* RhMnFe<sub>2</sub>La<sub>2</sub>Si<sub>4</sub> [C222]: DFT (r2SCAN) (remark: doubtful: the cell isn't fully relaxed) formation energy -0.62 eV per atom
* potassium auride oxide [Pm-3m]: DFT-PBEsol (remark: without LO-TO splitting) highest-frequency Γ mode without LO–TO splitting 241 1/cm
* tetradymite-type Bi<sub>2</sub>Se<sub>2</sub>Te, [1-100]–[11-20] shear strain: +1.2%: rVV10 wavenumber of the lowest-lying optical phonon at the Brillouin zone centre (negative if imaginary) 40.40 1/cm
* Al<sub>2</sub>In<sub>2</sub>N<sub>3</sub>Sb [Pm], (100) plane strained biaxially by -1.5%: PET-OMat-S (machine-learned potential) total energy per atom referenced to zero strain 4.812 meV/atom, average in-plane stress (σ<sub>xx</sub> + σ<sub>yy</sub>)/2 (tensile > 0) -3.078 GPa
* Ga4Al3PAs6 [R3m], -3% uniaxial strain along [0001]: DD-r2SCANH theoretical bandgap 1.67 eV
* CaIrO3-type magnesium metagermanate, (100) plane strained biaxially by -1%: DFT-PBEsol volume per atom 9.0 Å³/atom [observed: unstrained MgGeO3 (C2/c): volume = 10.88 Å³/atom (293 K, diffraction)]
* SnGe<sub>5</sub>Si<sub>2</sub> [Amm2]: DFT-PBEsol volume per atom 23.4 Å³/atom
* ZrNb5 [C2/m]: PET-MAD-S 1.6 (machine-learned potential) volume per atom 18.9 Å³/atom
* 6H-SiC [P63mc], +1% biaxial strain in the (10-10) plane, other dimensions held: DFT (r2SCAN) mean NN distance 1.892 Å, shortest center-to-vertex distance in the Si coordination polyhedron 1.891 Å, longest Si–X distance (X = first-shell neighbor) 1.911 Å
* CuGaC4N4 [P-43m]: DD-r2SCANH theoretical bandgap 6.51 eV
* Mg<sub>2</sub>Si<sub>2</sub>P<sub>3</sub>Sb [C2], fixed Mg<sub>2</sub>Si<sub>2</sub>P<sub>3</sub>As cell: DFT (r2SCAN) wavenumber of the lowest-lying optical phonon at the Brillouin zone centre (negative if imaginary) 89.70 1/cm
* Ta2MoZn [P4/mmm]: r2SCAN+SOC (remark: doubtful) mean Fermi speed 3.598 10⁵ m/s
* Nb<sub>2</sub>TaP<sub>5</sub> [Cmc2<sub>1</sub>]: DFT-PBEsol theoretical bandgap 0.00 eV
* delafossite CuScO<sub>2</sub> [R-3m]: hybrid DFT (HSE06) cell length a 3.223 Å, lattice parameter c 17.05 Å, calculated density 4.563 g/cc, mean NN distance 1.903 Å, shortest center-to-vertex distance in the O coordination polyhedron 1.832 Å, longest O–X distance (X = first-shell neighbor) 1.832 Å [observed: a = 3.223, c = 17.071 Å (3-layer polytype, powder X-ray diffraction)]
* AuSbF<sub>6</sub> [R-3]: HISS (remark: without LO-TO splitting) highest-frequency Γ mode without LO–TO splitting 663 1/cm
* AlB3N4 [P-4m2]: AFQMC cohesive energy E<sub>c</sub> 6.280 eV per atom
* Hg<sub>4</sub>Cd<sub>2</sub>Se<sub>3</sub>S<sub>3</sub> [P1]: MACE-MPA-0+D3(BJ) (machine-learned potential) volume per atom 27.6 Å³/atom
* HfZnO<sub>3</sub> [R3c]: hybrid DFT (HSE06) elastic stiffness c13 114.9 GPa, elastic stiffness c33 260.5 GPa, elastic stiffness c44 84.01 GPa, VRH Poisson's ratio 0.296, speed of sound (longitudinal, polycrystalline) 5.935 km s⁻¹, transverse wave speed c<sub>T</sub> in a polycrystalline solid 3.196 km s⁻¹
* PtIrCaO<sub>6</sub> [P312]: r2SCAN+rVV10 volume per atom 12.7 Å³/atom
* VSTe [P3m1]: HSE06+D3(BJ) (remark: doubtful) elastic stiffness c44 14.78 GPa, VRH Poisson's ratio 0.324
* rhombohedral germanium telluride: HLE17 theoretical bandgap 0.95 eV [observed: band gap = 0.6 eV (distorted rock salt)]
* NaPS<sub>2</sub> [R3m]: LC-ωPBE theoretical smallest direct gap 6.263 eV
* Ti<sub>3</sub>TeS<sub>5</sub> [Cm]: HSE06+D3(BJ) volume per atom 19.3 Å³/atom
* ZrScAu2 [P4mm]: rev-vdW-DF2 mean density of states in a window of roughly ±0.4 eV centred on E<sub>F</sub> 0.930 states/eV per atom
* A15 V3Ir [Pm-3n], +2.4% biaxial strain in the (111) plane: DFT (r2SCAN) cell length a 4.800 Å, calculated density 10.38 g/cc, mean NN distance 2.463 Å, shortest center-to-vertex distance in the V coordination polyhedron 2.400 Å, longest V–X distance (X = first-shell neighbor) 2.982 Å, strain perpendicular to the (111) plane -2.093 % [observed: unstrained V3Ir (Cr3Si type, Pm-3n): a = 4.785 Å]
* MoMg<sub>3</sub>P<sub>4</sub> [Pmn2<sub>1</sub>], ε_[100] = -0.5%, uniaxial: hybrid DFT (HSE06) wavenumber of the lowest-lying optical phonon at the Brillouin zone centre (negative if imaginary) 58.39 1/cm
* AlNi<sub>5</sub> [Cmmm]: EAM (force field) wavenumber of the lowest-lying optical phonon at the Brillouin zone centre (negative if imaginary) 165.0 1/cm
* ZnCdS<sub>2</sub> [R3m]: Stillinger-Weber (force field) (remark: without LO-TO splitting) highest-frequency Γ mode without LO–TO splitting 450 1/cm
* W<sub>3</sub>Ta<sub>2</sub>Nb [P-3m1]: DFT (r2SCAN) mean density of states in a window of roughly ±0.2 eV centred on E<sub>F</sub> 0.755 states/eV per atom, ħω_p (directional average) 7.458 eV, ab-plane unscreened plasma frequency 7.508 eV, ħω_p,c 7.359 eV, direction-averaged ρλ 6.696 10⁻¹⁶ Ω m², in-plane ρ<sub>0</sub> × λ (⊥ c) 6.539 10⁻¹⁶ Ω m²
* Sn<sub>3</sub>Se<sub>4</sub>Te<sub>2</sub> [P-3m1]: optB88-vdW volume per atom 28.7 Å³/atom
* wurtzite CdSe [P63mc]: r2SCAN0 theoretical bandgap 2.62 eV [observed: band gap = 1.7 eV (hexagonal)]
* MoN2 [P-6m2], +1.5% biaxial strain in the (0001) plane: DFT (r2SCAN) volume per atom 9.7 Å³/atom